* B20 ruthenium monosilicide: SCAN calculated VBM–CBM gap 0.33 eV [measured: band gap = 0.26 eV (electrical transport)]
* ZnO (F-43m): PBE+U calculated VBM–CBM gap 1.01 eV [measured: band gap = 3.27 eV (zinc blende)]
* Ga2YN3 (P3m1): PBEsol calculated VBM–CBM gap 1.31 eV
* cooperite (platinum(II) sulfide), -1% biaxial strain in the (001) plane: GW (G0W0 from PBE) calculated VBM–CBM gap 1.17 eV [measured: unstrained PtS (P42/mmc): band gap = 1.4 eV (powder, diffuse reflectance)]
* MoCo2Al (P4/mmm), on the lattice of NbCo2Al: PBE calculated VBM–CBM gap 0.00 eV
* 2H-silicon carbide (P63mc), +3% biaxial strain in the (0001) plane: PBE0@PBE calculated VBM–CBM gap 3.91 eV [measured: unstrained SiC (2H, P63mc): band gap = 3.3 eV]
* Li3Au (Fm-3m), +3% uniaxial strain along [001], other dimensions held: PBEsol calculated VBM–CBM gap 0.00 eV
* B1 yttrium monosulfide: LDA calculated VBM–CBM gap 0.00 eV [measured: band gap = 0 eV (a metal, no gap)]
* antifluorite Na2S (Fm-3m): HSE06@PBE calculated VBM–CBM gap 3.50 eV
* Hf3Ge (Pm-3n): PBEsol calculated VBM–CBM gap 0.00 eV [measured: Hf3Ge (P42/n): band gap = 0 eV (metallic, no gap)]
* LaYO3 (P3m1), at 3 GPa: GW (G0W0 from PBE) calculated VBM–CBM gap 5.90 eV
* magnesium cyanamide (MgCN2) (R-3m), -1.2% biaxial strain in the (0001) plane: HSE06@PBE calculated VBM–CBM gap 4.97 eV
* HfZrTi2N4 (I-4m2): r²SCAN calculated VBM–CBM gap 0.00 eV
* cubic perovskite lithium barium fluoride, at 4 GPa: PBE0@PBE calculated VBM–CBM gap 9.75 eV [measured: LiBaF3 (Pm-3m) at ambient pressure: optical gap = 10.08 eV (single crystal, VUV absorption edge)]
* Zr3Si (Pm-3m), on the lattice of Zr3Al: revPBE calculated VBM–CBM gap 0.00 eV [measured: unstrained Zr3Si (Ti3P type, P42/n): band gap = 0 eV (a metal, no gap)]
* cadmoindite (cadmium indium sulfide): HSE06@PBE calculated VBM–CBM gap 2.22 eV [measured: band gap = 2.2 eV (spinel, 298 K, indirect)]